When orthorhombic CoP is calculated with DFT-HSE06, the net magnetization is 0.17 Bohr magnetons per atom.
When hcp Sc (space group P63/mmc) is calculated with revPBE+D3, the speed of sound for longitudinal waves is 5.72 km s⁻¹, the S-wave velocity V<sub>S</sub> is 3.34 km s⁻¹ and the θ<sub>Debye</sub> is 387 K. In the lab, it shows a longitudinal speed of sound of 5.57 km/s (polycrystal, transducer transit time), a transverse speed of sound of 3.07 km/s and a Debye temperature of 346 K (calorimetric, limit T to 0 K).
We ran DFT-r2SCAN on SrIn2As2 (space group P63/mmc) and found that its stiffness matrix element C33 is 95.0 GPa, its stiffness matrix element C44 is 30.9 GPa and its stiffness matrix element C66 is 34.5 GPa.
We ran PBE+D3 on fluorite CdF<sub>2</sub> (space group Fm-3m) and found that its E<sub>form</sub> is -2.19 eV/atom. Experimentally, CdF2 (Fm-3m) has a formation enthalpy of -700.4 kJ/mol (C1 (fluorite), 298.15 K).
We ran vdW-DF2 on Sr2CdGe2OS6 (space group P-421m) and found that its cell parameter a is 9.908 Å and its c-axis lattice parameter is 6.391 Å. In the lab, Sr2CdGe2OS6 (P-421m) shows a = 9.592 Å (tetragonal).
We ran HSE06+D3 on α-La and found that its orientation-averaged shear modulus G is 17.2 GPa, its isotropic modulus of elasticity E is 42.1 GPa, its ν<sub>iso</sub> is 0.224, its stiffness matrix element C11 is 51.2 GPa, its stiffness matrix element C12 is 19.8 GPa and its stiffness matrix element C13 is 7.2 GPa. When it is measured, the shear modulus is 14.3 GPa (4-layer polytype, CRC handbook value), the Young's modulus is 37.9 GPa and the Poisson's ratio is 0.28 (polycrystal, 295 K).
We ran PBE+U on Na7Co2O6 (space group C2/c) and found that its cell parameter a is 14.699 Å, its unit-cell parameter b is 5.826 Å, its c-axis lattice parameter is 10.686 Å and its crystallographic angle β is 105.19 °.
We ran PBE0 on yttrium iron garnet (Y<sub>3</sub>Fe<sub>5</sub>O<sub>12</sub>) and found that its θ<sub>Debye</sub> is 569 K. Experiment gives it a Debye temperature of 510 K.